{"formula": "NH4GaF4", "sg": "I-4c2", "xc": "r2SCAN", "volume [Å³/atom]": 8.7}
{"formula": "monoclinic bromine nitrate", "sg": "P2₁", "xc": "r2SCAN+D4", "volume [Å³/atom]": 17.3}
{"formula": "6H-SiC", "sg": "P63mc", "xc": "r2SCAN+rVV10", "volume [Å³/atom]": 10.3, "lab value": "volume = 10.36 Å³/atom (6-layer polytype, diffraction)"}
{"formula": "hexagonal TaNaTe₂", "sg": "P6₃/mmc", "xc": "HSE06+D3", "volume [Å³/atom]": 23.1}